Computed values

DFT (r2SCAN) predicts that monoclinic Li₆SeBr₂Cl₂ (C2/m, No. 12) has a volume per atom of 23.3 Å3/atom.
DFT (r2SCAN) gives BaCu10P4 (C2/m) a volume per atom of 14.2 Å3/atom.
DFT (r2SCAN) gives monoclinic Gd₈Rh₅C₁₂ (C2/m, No. 12) a volume per atom of 15.1 Å3/atom.
DFT (r2SCAN) gives orthorhombic Ti₂PdZn₃ (Cmmm, No. 65) a volume per atom of 14.9 Å3/atom.
DFT (r2SCAN) gives orthorhombic Rh₃Ga (Imm2, No. 44) a volume per atom of 13.8 Å3/atom.
r2SCAN+rVV10 predicts that C2H3N3S (P21/c) has a volume per atom of 10.8 Å3/atom. In experiments on it, the volume is 11.33 Å³/atom (120 K, diffraction).
DFT (r2SCAN) gives tetragonal Y₄IrZn₃ (P4/mmm, No. 123) a volume per atom of 21.9 Å3/atom.
DFT (r2SCAN) gives orthorhombic Ca₃Pd₂Zn₃ (Cmcm, No. 63) a volume per atom of 21.6 Å3/atom.